Calculated properties

Task: estimate the HSE06 result for LiCuIn2Se4 [I-4].
Answer: calculated least direct gap 1.53 eV
Experimentally, LiCuIn2Se4 (alloy, I-42d) has a band gap of 1.5 eV.

Q: What does HSE06 give for Sb₂Te₂S [R-3m]?
A: The calculated least direct gap is 0.47 eV and the calculated band gap with spin-orbit coupling is 0.16 eV.

Task: estimate the r2SCAN+rVV10 result for LiScSe₂ [Fd-3m].
Answer: calculated least direct gap 1.34 eV

Q: What does HSE06 give for BaCaBiF7 [P21/c]?
A: The calculated least direct gap is 7.09 eV.

Q: What does HSE06 give for K₃SbS₃ [P2₁3]?
A: The calculated least direct gap is 3.65 eV.

Q: What does HSE06 give for Sr2RuH6 [Fm-3m]?
A: The calculated least direct gap is 3.69 eV.

Q: What does HSE06 give for GeSiS₃ [P2₁/c]?
A: The calculated least direct gap is 3.15 eV, the density is 2.49 g/cm³ and the energy above competing phases is 45 meV/atom.

Q: What does HSE06 give for Sr₉Ag₂Cd₄O₁₄ [C2/m]?
A: The calculated least direct gap is 2.92 eV, the density is 5.61 g/cm³ and the energy above competing phases is 33 meV/atom.

Task: estimate the HSE06 result for spinel CdCr₂S₄ [Fd-3m].
Answer: calculated least direct gap 2.14 eV

Task: estimate the HSE06 result for SrMg₂Sb₂ [P-3m1].
Answer: calculated least direct gap 2.21 eV

Q: What does HSE06 give for w-BN [P6₃mc]?
A: The calculated least direct gap is 9.95 eV.
In experiments on BN (hexagonal (h-BN), P63/mmc), the smallest direct gap is 6.4 eV (film, 300 K, photocurrent spectroscopy).

Q: What does HSE06 give for PtGeS [Pca2₁]?
A: The calculated least direct gap is 2.01 eV.

Q: What does HSE06 give for Pt₂Sc₂O₇ [Fd-3m]?
A: The calculated least direct gap is 4.06 eV.

Q: What does HSE06 give for Li₄Sr₃Ge₂N₆ [C2/m]?
A: The calculated least direct gap is 3.62 eV and the calculated band gap with spin-orbit coupling is 3.39 eV.

Q: What does HSE06 give for Cu₆I₅Br [P3m1]?
A: The calculated least direct gap is 2.56 eV and the calculated band gap with spin-orbit coupling is 2.25 eV.

Task: estimate the HSE06 result for Cd₂SnSiP₄ [I-4].
Answer: calculated least direct gap 1.96 eV

Q: What does r2SCAN+U give for BaMn₂O₄ [Pbcn]?
A: The calculated least direct gap is 2.60 eV.

Task: estimate the HSE06 result for HgGa4P4Se [R3m].
Answer: calculated least direct gap 1.64 eV

Q: What does HSE06 give for Sc2O2S [P63/mmc]?
A: The calculated least direct gap is 3.77 eV.

Q: What does HSE06 give for ZnCoF₆ [R-3]?
A: The calculated least direct gap is 2.50 eV.

Task: estimate the HSE06 result for Li₂Te [P6₃/mmc].
Answer: calculated least direct gap 2.78 eV

Q: What does HSE06 give for Ca₄IrO₆ [R-3c]?
A: The calculated least direct gap is 1.39 eV, the density is 5.31 g/cm³ and the energy above competing phases is 22 meV/atom.

Task: estimate the HSE06 result for Sc3VO6 [R-3].
Answer: calculated least direct gap 2.96 eV, density 4.09 g/cm³ and energy above competing phases -1 meV/atom

Task: estimate the HSE06+D3 result for BaCoSiO₄ [P6₃].
Answer: calculated least direct gap 4.53 eV, density 4.71 g/cm³ and energy above competing phases 29 meV/atom